{"formula": "In5PAs2Sb2", "sg": "R3m", "case": "at 1 GPa", "xc": "PBE+D3(BJ)", "volume per atom [Å³/atom]": 30.2}
{"formula": "AlAsPTl", "sg": "Pmm2", "case": "at 1 GPa", "xc": "PBE", "volume per atom [Å³/atom]": 25.3}
{"formula": "O₂Sn", "sg": "P3₁21", "case": "+1% biaxial strain in (101̄0), no Poisson relaxation", "experimental value": "unstrained O2Sn (tetragonal, P42/mnm): band gap 3.6 eV", "xc": "PBE0", "computed direct gap E_g,dir [eV]": 4.183}
{"formula": "2H-WTe2", "sg": "P63/mmc", "experimental value": "WTe2 (1T' monolayer, Pmn21): band gap 0.06 eV (monolayer, film, doped, ARPES)", "xc": "rVV10", "computed band gap [eV]": 0.80}
{"formula": "IrO₄Ta", "sg": "Pmn2₁", "xc": "SevenNet-0 (machine-learned potential)", "K_0 [GPa]": 206}
{"formula": "HfZrO4", "sg": "P21/c", "xc": "SevenNet-l3i5 (machine-learned potential)", "volume per atom [Å³/atom]": 13.0}
{"formula": "BP₂Sb", "sg": "P3m1", "xc": "PBE", "volume per atom [Å³/atom]": 19.6}
{"formula": "Mn₂O₅Sb₂", "sg": "P3̄m1", "xc": "rev-vdW-DF2", "total magnetic moment per atom [Bohr magnetons per atom]": 1.11}
{"formula": "tiemannite (HgSe)", "case": "+1.5% (001) biaxial strain", "xc": "Stillinger-Weber (force field)", "elastic strain energy [meV/atom]": 2.395, "average in-plane normal stress (+ tensile, − compressive) [GPa]": 0.899}
{"formula": "ordered W₀.₅Mo₀.₅S₂", "sg": "Pm", "experimental value": "W0.5Mo0.5S2 (alloy, P63/mmc): smallest direct gap 1.85 eV (photoluminescence)", "xc": "optB88-vdW", "computed direct gap E_g,dir [eV]": 1.609}
{"formula": "NiAs-type MoN", "sg": "P63/mmc", "case": "-1.6% biaxial strain in the (11-20) plane", "experimental value": "unstrained MoN (P63mc): volume 10.01 Å³/atom (diffraction)", "xc": "SevenNet-l3i5 (machine-learned potential)", "volume per atom [Å³/atom]": 10.1}
{"formula": "GaP", "sg": "R-3m", "case": "-1.5% biaxial strain in the (0001) plane", "experimental value": "unstrained GaP (F-43m): volume 20.24 Å³/atom (diffraction)", "xc": "PBEsol", "volume per atom [Å³/atom]": 19.7}